Simulation summary

| Formula | Space group | Case | Functional | Remark | Result | observed |
|---|---|---|---|---|---|---|
| tetragonal InPS4 | No. 82 | ε_biax = -0.75% in the (100) plane | HSE06@PBE | - | calculated smallest direct gap 3.522 eV | unstrained InPS4 (I-4): band gap 3.44 eV |
| trigonal Mo2SSe2Te | No. 164 | - | DFT-PBEsol | doubtful: it includes the strain energy of another functional's geometry | formation energy -0.58 eV per atom | - |
| tetragonal CaMnBi2 | No. 119 | under uniaxial strain of +4.5% in the [100] direction, other dimensions fixed | DFT-PBE | doubtful | density of states within about 0.2 eV of the Fermi level 0.244 states/eV per atom | - |
| BaTiTe3 | P63/mmc | - | HSE03 | - | calculated band gap 0.00 eV | - |
| B2 MnPd | Pm-3m | +2% uniaxial strain along [001], other dimensions held | DFT-PBEsol | - | density of states within about 0.4 eV of the Fermi level 0.586 states/eV per atom; largest spin moment on one atom 3.813 μB; energy relative to the unstrained cell 0.815 meV/atom; uniaxial stress, positive in tension 1.351 GPa | unstrained MnPd (CuAuI type, P4/mmm): ordered moment 4.4 μB (for Mn, 298 K, neutron diffraction) |
| orthorhombic MnRu3Pt2Pd2 | No. 47 | - | DFT (LDA) | not the ground state | density of states within about 0.2 eV of the Fermi level 1.189 states/eV per atom; spin polarisation near the Fermi level 14.03 %; largest spin moment on one atom 1.359 μB | - |
| PbSnSTe | C2/m | - | DFT-PBE | - | formation energy -0.39 eV per atom | - |
| simple cubic Sb | - | - | MACE-MPA-0 (machine-learned potential) | - | volume 30.0 Å³ per atom | volume 31.55 Å³/atom (diffraction) |
| Mo3SnSe8 | - | sheet | PBE+D3(BJ) | - | density of states within about 0.2 eV of the Fermi level 0.325 states/eV per atom | - |
| delta′-NbN | No. 194 | ε_biax = -2% in the (11-20) plane | DFT-PBE | - | volume 10.4 Å³ per atom | unstrained NbN (P63/mmc): volume 10.55 Å³/atom (diffraction) |
| NbMo2ReS8 | P-6m2 | -0.75% biaxial strain in the (0001) plane | PBE+D3(BJ) | - | calculated band gap 0.00 eV | - |
| monoclinic HfTa2Nb4N7 | No. 8 | - | DFT-PBE | - | lattice constant a 10.37 Å; lattice constant b 3.104 Å; lattice constant c 9.585 Å; density 10.93 g/cm³; mean distance to the nearest neighbour 2.184 Å; β of the conventional cell 95.70 ° | - |
| cubic CaWO3 | No. 221 | - | PET-OMAD-S (machine-learned potential) | without LO-TO splitting | highest zone-center phonon 703 cm⁻¹ | - |
| B4Al2P5As | Pmm2 | - | DFT-HSE06 | - | calculated smallest direct gap 0.713 eV | - |
| tetragonal YNi2B2C | No. 139 | at p = 5 GPa | DFT-PBE | - | lattice constant a 3.510 Å; lattice constant c 10.33 Å; density 6.258 g/cm³; mean distance to the nearest neighbour 1.847 Å; shortest distance from C to its first shell of neighbours 1.486 Å; longest distance from C to its first shell of neighbours 1.486 Å | YNi2B2C (I4/mmm) at ambient pressure: a = 3.528, c = 10.546 Å (polycrystal, X-ray diffraction) |
| hexagonal Eu2PdSi3 | No. 191 | - | PBE+U | - | magnetic moment 0.00 μB per atom | - |
| stishovite (SiO2) | No. 136 | - | DFT-PBE | - | elastic constant C33 691.5 GPa; elastic constant C44 229.0 GPa; Poisson's ratio (Hill average) 0.201; longitudinal speed of sound in a polycrystal 11.42 km/s; transverse speed of sound in a polycrystal 6.984 km/s; elastic Debye temperature 1146 K | C33 776 GPa (stishovite (rutile structure), 298 K), C44 252 GPa (stishovite (rutile structure), 298 K), Poisson's ratio 0.217 (single crystal, Hill average of measured single-crystal constants), longitudinal speed of sound 11.771 km/s (stishovite, single crystal, 298 K, Hill average from single-crystal constants, Brillouin scattering), transverse speed of sound 7.174 km/s (polycrystal, ultrasonic), Debye temperature 1152 K (stishovite, 298 K) |
| Ag4HfS4 | I-42m | - | DFT-HSE06 | - | calculated band gap 2.16 eV | - |
| orthorhombic Cd2ZnSeTe2 | No. 44 | - | DFT-r2SCAN | - | electron effective mass 0.11 electron masses | - |
| NaSb | P21/c | -2.4% biaxial strain in the (100) plane, other dimensions held | r2SCAN+rVV10 | - | hole mass (harmonic mean over directions) 0.734 m_e | - |
| BaCuAlH6 | F-43m | - | revTPSS | - | calculated band gap 0.00 eV | - |
| HgZnSTe | R3m | - | DFT-PBE | - | volume 28.0 Å³ per atom | - |
| tetragonal Mn6ZnGeC2 | No. 123 | +1% [001] uniaxial strain | DFT-r2SCAN | - | calculated band gap 0.00 eV | - |
| orthorhombic GaBAsSb | No. 25 | - | PET-OMat-S (machine-learned potential) | - | volume 21.1 Å³ per atom | - |